Rb2AuCl (space group Cmcm), -2.4% uniaxial strain along [010] by PET-OMAD-S (machine-learned potential) -> volume 35.0 Å³/atom
Mn₅As (space group Cmmm) by PBEsol (remark: doubtful) -> lowest optical phonon at the zone centre (negative if imaginary) 152.1 cm⁻¹
Cd₂Mg₃S₃Se₂ (space group R3m) by PBEsol -> elastic Debye temperature 242.2 K
RbTlI2 (space group R3m) by r2SCAN+SOC -> mean electron effective mass 0.44 m_e
InGaBP₃ (space group P3m1) by PET-OMat-S+D3(BJ) (machine-learned potential) -> lowest optical phonon at the zone centre (negative if imaginary) 41.89 cm⁻¹, mean lattice thermal conductivity at 300 K 8.960 W/(m K), lattice thermal conductivity across the c axis at 300 K 9.639 W/(m K), lattice thermal conductivity along the c axis at 300 K 7.602 W/(m K), mean lattice thermal conductivity at 300 K with a single isotope of each element 9.052 W/(m K)
InAlN₂ (space group R3̄m), +1.6% biaxial strain parallel to (112̄0) by HSE06 -> computed band gap 2.84 eV; vs lab value: Al0.5In0.5N (alloy, wurtzite, P63mc): optical gap = 2.56 eV (film, sputtered on sapphire, degenerate n-type 10^20-10^21 cm-3, Burstein-Moss shifted)
Al₄BAs₃Sb₂ (space group R3m) by PBEsol -> elastic constant C44 29.45 GPa, Poisson's ratio (Hill average) 0.294, Vickers hardness (empirical estimate) 4.763 GPa, longitudinal speed of sound in a polycrystal 5.099 km/s, transverse speed of sound in a polycrystal 2.756 km/s, elastic Debye temperature 319.8 K
SrZn₂AlSi (space group I4mm) by HSE06 (remark: doubtful: it includes the strain energy of another functional's geometry) -> formation energy -0.30 eV/atom
NiCdGa (space group Amm2) by r2SCAN -> volume 16.9 Å³/atom
NbMo5 (space group P2/m) by HSE06 -> computed band gap 0.00 eV
ZB gallium monoarsenide by r2SCAN -> volume 22.7 Å³/atom; vs lab value: volume = 22.59 Å³/atom (diffraction)
TaPt (space group Cmcm), +3% biaxial strain in the (010) plane by PBEsol (remark: without LO-TO splitting) -> highest zone-center phonon frequency 172 cm-1
RbInGeBr₆ (space group P312) by PBEsol -> lowest optical phonon at the zone centre (negative if imaginary) 15.96 cm⁻¹, mean electronic relative permittivity 3.641, long-wavelength refractive index (mean over directions) 1.908
TaPd2P2 (space group P-3m1), on the lattice of ZrPd2P2 by r2SCAN -> density of states within about 0.2 eV of the Fermi level 0.495 states/eV per atom, Drude plasma energy (mean over directions) 4.779 eV, Drude plasma energy (in the basal plane) 4.629 eV, Drude plasma energy (along c) 5.064 eV, resistivity times mean free path, ρλ (mean over directions) 12.36 10⁻¹⁶ Ω m², resistivity times mean free path, ρλ (in the basal plane) 12.90 10⁻¹⁶ Ω m²
InAl₃AsSb₃ (space group R3m) by HSE06 -> mean electron effective mass 0.10 m_e
VFe4AlSi2 (space group R-3m) by HSE06 -> lowest optical phonon at the zone centre (negative if imaginary) 227.7 cm⁻¹
Cs₂VI₃F (space group Immm) by HISS -> largest spin moment on one atom 2.492 μB
MgCd₂Zn₂Se₅ (space group R3m), at the lattice parameters of MgCd₂Zn₂S₅ by r2SCAN -> mean distance to the nearest neighbour 2.414 Å, mean distance from the Se site to its 4 nearest neighbours 2.446 Å
Ga₃AlSbAs₃ (space group Pmm2) by PBEsol -> mean electron effective mass 0.03 m_e
TiVW (space group P4/nmm) by AM05 -> density of states within about 0.2 eV of the Fermi level 1.445 states/eV per atom
KLiMg₂As₂ (space group P4mm) by r2SCAN+D3(BJ) -> computed band gap 1.64 eV
Hf₂PdTe₆ (space group R3̄) by PET-OMAD-S (machine-learned potential) -> formation energy -0.57 eV/atom
CaMnBr₅Cl (space group P1) by r2SCAN+rVV10 -> lowest optical phonon at the zone centre (negative if imaginary) 19.95 cm⁻¹
Ni₂CoGa (space group F4̄3m) by OFR2 -> volume 11.1 Å³/atom